Calculated properties

| Crystal | Symmetry | Case | Method | Remark | Result | measured |
|---|---|---|---|---|---|---|
| RuCoCuAl | No. 99 | - | DFT-LDA | - | mean density of states in a window of roughly ±0.4 eV centred on EF 1.154 states/eV per atom; near-EF spin polarization -27.98 %; max. atomic spin moment ms 1.009 μ_B | - |
| Ti10VCr | No. 189 | 1 + 1 superlattice | GGA-PBEsol | - | atomic volume 16 Å³ per atom | - |
| Ti6SnPb | No. 200 | 1 + 1 superlattice | r²SCAN | - | mean density of states in a window of roughly ±0.4 eV centred on EF 1.422 states/eV per atom | - |
| LaVN2 | P4/mmm | - | PET-OMat-S (machine-learned potential) | - | C44 90.65 GPa; highest phonon frequency at q = 0 for the cell used in the calculation 518.9 1/cm; Hill-averaged Poisson ratio 0.242; longitudinal wave speed cL in a polycrystal 6.930 km/s; transverse sound velocity vt of the polycrystalline aggregate 4.040 km/s; θD from elastic constants 557.3 K | - |
| Ni2BC | No. 38 | 3 + 3 superlattice | GGA-PBEsol | - | formation energy from the elements 0.1 eV/atom | - |
| ZnCdAs4 | No. 22 | 1 + 1 superlattice | GGA-PBEsol | - | average nearest-neighbor distance around Zn (CN = 4) 2.515 Å | - |
| zinc blende GeC | No. 216 | - | HSE | - | electron effective mass 0.31 m_e | - |
| Ca2In2S5 | - | sheet, two layers, turned 180°, S over S | r2SCAN+D3(BJ) | - | ionization energy 5.9 eV | - |
| Pd2CuNiIn4Bi2 | No. 156 | 2 + 2 superlattice | mBEEF | - | mean density of states in a window of roughly ±0.4 eV centred on EF 0.439 states/eV per atom | - |
| LiLa2AuO2TeS | No. 6 | 2 + 2 superlattice | r²SCAN | - | formation energy from the elements -2.4 eV/atom | - |
| La2Co2Si3Ge3 | Pmm2 | 1 + 1 superlattice | PET-OMat-S (machine-learned potential) | - | atomic volume 18 Å³ per atom | - |
| InBi | No. 11 | 2 + 2 superlattice | GGA-PBEsol | doubtful | mean density of states in a window of roughly ±0.4 eV centred on EF 0.348 states/eV per atom | - |
| MnRu2Sb | P4/mmm | - | GGA-PBEsol | - | mean density of states in a window of roughly ±0.4 eV centred on EF 0.586 states/eV per atom; near-EF spin polarization 63.66 %; max. atomic spin moment ms 3.411 μ_B | MnRu2Sb (Fm-3m): ordered moment = 4.4 μB (for Mn, neutron diffraction) |
| Y3CdN | No. 123 | - | r²SCAN | - | formation energy from the elements -0.8 eV/atom | - |
| Au2NiRhO4 | No. 166 | 1 + 1 superlattice | r²SCAN | - | atomic volume 12 Å³ per atom | - |
| CaBi2O4 | No. 12 | - | HSE | - | 50th-percentile optical transition energy 7.296 eV | - |
| KNaIn2As2 | No. 11 | 2 + 2 superlattice | SevenNet-0 (machine-learned potential) | - | atomic volume 30 Å³ per atom | - |
| Ni3GeTe2 | - | sheet, two layers, parallel, Te over Te | r2SCAN+D3(BJ) | - | unit-cell edge length a 3.900 Å; avg. NN distance rNN 2.458 Å; vertical distance between the top and bottom atoms 13.91 Å; center-to-center interlayer distance 8.773 Å | - |
| SrZnIn2Sn | No. 107 | - | r²SCAN | - | formation energy from the elements -0.4 eV/atom | - |
| AlGaN2 | No. 156 | 1 + 1 superlattice | GGA-PBEsol | - | Hill-averaged shear modulus GH 112.9 GPa; Young's modulus E in the Hill approximation 284.3 GPa; Hill-averaged Poisson ratio 0.258; Vickers hardness (empirical model) 17.05 GPa; longitudinal wave speed cL in a polycrystal 8.552 km/s; transverse sound velocity vt of the polycrystalline aggregate 4.881 km/s | - |
| YS2 | No. 71 | - | HSEsol | - | 50th-percentile optical transition energy 6.427 eV | - |
| CoPdNi6Ge4 | No. 99 | 1 + 1 superlattice | r²SCAN | - | calculated E_gap 0.0 eV | - |
| MgFePd2 | Pmmm | - | GGA-PBEsol | not the ground state | atomic volume 14 Å³ per atom | - |
| TlInSb4 | No. 191 | 1 + 1 superlattice | GGA-PBEsol | - | mean density of states in a window of roughly ±0.4 eV centred on EF 0.481 states/eV per atom | - |